DFT results

LiVS2 [C2/m] / r2SCAN+rVV10 / net spin moment: 0.00 μ_B/atom
Ta2Nb6B [Cmcm], (101) surface / r2SCAN / surface energy σ: 2.43 J/m^2
Mg4RhPd6As6 [Im-3m] / r2SCAN / net spin moment: 0.00 μ_B/atom
K5Co8S10 [P1] / r2SCAN / shear modulus: 17 GPa / Young's modulus: 45 GPa
Li10Ca9La6Mg4Au16Te15 [P4/mmm], wavelength: 633, thickness: 10 / r2SCAN, from the optical spectrum / free-carrier plasma frequency ωp: 3.28 eV
delafossite-type CuTaN2 / DD-r2SCANH with spin-orbit coupling / calculated energy gap: 1.14 eV; vs observed: band gap = 1.5 eV (delafossite, powder, diffuse reflectance)
Mn2CoIr6Ga2Ge [Immm] / r2SCAN / bulk elastic modulus: 246 GPa
Ag3TaTe4 [P-43m], temperature: 300 / Boltzmann equation in r2SCAN+rVV10 / directionally averaged lattice thermal conductivity κL at 300 K from the r2SCAN phonon BTE: 2.22 W m-1 K-1 / smallest principal value of the lattice thermal conductivity tensor at 300 K from the Boltzmann transport equation with r²SCAN: 2.22 W m-1 K-1 / ratio of κL in the most conductive direction to that in the least conductive at 300 K (Boltzmann transport, r²SCAN): 1.00 / average phonon linewidth-to-frequency ratio at 300 K from the Boltzmann transport equation with r2SCAN: 2.16 % / relative coherence contribution to the lattice thermal conductivity at 300 K (BTE, r2SCAN): 2.32 %
WRuB4 [P-6m2] / r2SCAN, from the Fermi surface / average plasma frequency: 5.10 eV
AcMg2In(100) surface [Fm-3m] / PBEsol (remark: perhaps lowered by a distortion) / surface energy σ: 0.67 J/m^2
Al2Ti2SnGeSiO13(11-20) surface [P3] / r2SCAN / surface energy σ: 1.39 J/m^2
Au3BS3(20-21) surface [P-3m1] / r2SCAN+rVV10 / surface energy σ: 0.19 J/m^2
(NO)(PF6) [Cm] / HSE06+D3 / calculated lowest direct bandgap: 4.75 eV / calculated density: 2.60 g/cm^3 / E_hull (compound itself excluded from the hull): -46 meV per atom
HgV2O6 [C2/m] / r2SCAN+D4 / formation energy per atom: -2.07 eV/atom
Ti3Mo [Fm-3m] / r2SCAN / mean atomic volume: 16.5 Å^3/atom
MnGaV2O8 [P-1] / r2SCAN+U / largest atomic magnetic moment: 3.27 Bohr magnetons / magnetization: 0.00 T / energy of the lowest non-ferromagnetic order relative to the ferromagnetic state: -5 meV per magnetic atom